Computed values

Within r²SCAN+D3(BJ), LiAsO2 (P4/nmm) is found to have a cell volume per atom of 10.9 A^3/atom.
HfSnPt2S8 (C2/m) was studied in r2SCAN, where its cell volume per atom equals 21.7 A^3/atom.
C18H10Se2 (P21/c) was studied in HSE06+D3(BJ), where its cell volume per atom equals 10.7 A^3/atom.
TiCr2NbO8 (C222) was studied in PBEsol, where its cell volume per atom equals 11.3 A^3/atom.
scheelite ScVO4 was studied in r2SCAN, where its cell volume per atom equals 10.5 A^3/atom. In the lab, ScVO4 (I41/amd) shows a volume of 11.79 Å³/atom (296 K, diffraction).
PbGe4SiN8 (I-4) (-0.8% uniaxial strain along [001]) was studied in PBEsol, where its cell volume per atom equals 11.9 A^3/atom.
Within HSE06+D3, Mg2CdI6 (C2/m) is found to have a cell volume per atom of 36.2 A^3/atom.
Ag2HgGeSSe3 (Cm) was studied in PBEsol, where its cell volume per atom equals 25.0 A^3/atom.
Hg3Zn5S5Se3 (P3m1) was studied in r2SCAN, where its cell volume per atom equals 23.0 A^3/atom.
Within PBEsol, Y4SiGeTe2 (Cmmm) is found to have a cell volume per atom of 26.1 A^3/atom.
Within HSE06+D3, C7H7FN2S (P-1) (at 2 GPa) is found to have a cell volume per atom of 9.2 A^3/atom.
Within r2SCAN, GeSiC (Ima2) (at 3 GPa) is found to have a cell volume per atom of 13.3 A^3/atom.
Within r2SCAN, ZnInGaSe3Te (P1) (-2.4% uniaxial strain along [100]) is found to have a cell volume per atom of 27.5 A^3/atom.
Within PBEsol, YAu3As2 (C2/m) is found to have a cell volume per atom of 20.0 A^3/atom.
Within rSCAN, Al (P6/mmm) is found to have a cell volume per atom of 18.4 A^3/atom. Measurements on Al (Fm-3m) find a volume of 16.60 Å³/atom (diffraction).
Ca4SnSiO8 (Cmmm) was studied in HSE06, where its cell volume per atom equals 12.0 A^3/atom.
Within LDA, ZnPo (Fm-3m) is found to have a cell volume per atom of 24.5 A^3/atom. Experimentally, ZnPo (F-43m) has a volume of 31.39 Å³/atom (diffraction).
Within BEEF-vdW, Pd4Ni (R-3m) (spins ferromagnetic) is found to have a cell volume per atom of 15.0 A^3/atom.
Within HSE06+D3, Se2S (P1) (-2.4% biaxial strain in the (001) plane) is found to have a cell volume per atom of 31.7 A^3/atom.
HfPd7 (Fm-3m) (at 3 GPa) was studied in GFN1-xTB (tight binding), where its cell volume per atom equals 16.4 A^3/atom.
Cu2CdSiSe4 (I-42m) was studied in vdW-DF2, where its cell volume per atom equals 25.4 A^3/atom.
Within PBEsol, MgTaCo4Ga2 (P4/mmm) (+1.5% uniaxial strain along [110]) is found to have a cell volume per atom of 12.3 A^3/atom.
AlB2 (P6/mmm) (+1% uniaxial strain along [11-20]) was studied in optB86b-vdW, where its cell volume per atom equals 8.6 A^3/atom.
Within PET-OMat-S (machine-learned potential), CrIr2Rh (P4/mmm) is found to have a cell volume per atom of 13.8 A^3/atom.